DFT results

According to LDA, Fe2CoNi (P4/mmm) has a compression modulus of 221 GPa. At the PBE level, Al2CO(100) surface (Ima2, #46) (7.9 Å thick) shows an electron affinity χ of 4.54 eV. At the PBE level, an Au dopant on a Hg site (Au_Hg) in ZnHgSSe (R3m, #160) (doped with 25% gold, biaxially strained by +3% in the ordered crystal's own (0001) plane) shows a length of lattice vector a of 4.229 Å, a cell parameter along the c axis of 20.00 Å, an average distance from the dopant site to its 4 nearest neighbors of 2.565 Å and a ΔV/V (per-atom volumes) of -1.086 %. According to PBEsol, the (11-20) surface of PbCdTe2 (R-3m) (6.6 Å film) has an average nearest-neighbour interatomic distance of 2.905 Å, a distance between the top and bottom atomic planes of the slab of 4.564 Å and a shortest interatomic contact of 2.784 Å. At the PBE level, ZrSi4GeN8 (I-4, #82) shows a volume per atom of 11.0 Å³ per atom. At the PW91 level, the (001) surface of Au (Im-3m) (11.6 Å film) shows an electronic DOS in a window of about ±0.2 eV centered on the Fermi energy of 0.288 states/eV per atom. According to r2SCAN, CdZnAg8Mg2Li4 (P2/m, #10) (remark: doubtful: it includes the strain energy of another functional's geometry) has a mixing enthalpy with respect to R-3m Li2MgAg4Cd and R-3m Li2MgAg4Zn of -0.190 meV per atom. According to PBE, orthorhombic MgSiN2(100) surface (7.9 Å thick) has an E_vac − E_VBM of 4.61 eV. At the PBEsol level, fluorite-type SrCl2 shows a volume per atom of 27.6 Å³ per atom. Experiment gives SrCl2 (Fm-3m) a volume of 28.23 Å³/atom (diffraction). According to PBE, PtZn(001) surface (P213, #198) (9.7 Å thick) has an electronic DOS in a window of about ±0.2 eV centered on the Fermi energy of 0.366 states/eV per atom. According to PBEsol, Pt2Mo-type Ni2V(100) surface (6.3 Å thick) (remark: doubtful: it includes the strain energy of another functional's geometry) has an E_surf of 2.94 J/m^2. At the PBE+D3(BJ) level, HfSTe (P3m1, #156) shows a length of lattice vector a of 3.736 Å, a cell parameter along the c axis of 6.241 Å, a D_calc of 7.443 g cm⁻³, an average nearest-neighbour interatomic distance of 2.647 Å and an average distance d_avg from Te to the 3 nearest atoms of 2.881 Å. According to LDA, a Cl dopant on a Se site (Cl_Se) (4-fold site) in Ag4CsSe3 (P4/mmm, #123) (1 out of 12) has a substitution energy of -1.27 eV. At the rev-vdW-DF2 level, an isolated sheet of In2SbCl (P-6m2, #187) (3-layer stack) shows an average nearest-neighbour interatomic distance of 2.879 Å, a thickness excluding van der Waals radii of 15.61 Å and a mean layer spacing of 6.157 Å. At the Stillinger-Weber (force field) level, the (11-20) surface of Zn2SSe (P3m1) (7.9 Å film) shows an E_surf of 1.04 J/m^2. According to r2SCAN+D3(BJ)-ATM, delta-GaSe (P63mc) has a directional harmonic mean hole mass ⟨1/mh*⟩⁻¹ of 0.333 m0. When GaSe (P63mc) is measured, the hole mass is 2.16 m_e (film, 1 layer, in the basal plane, room-temperature ARPES).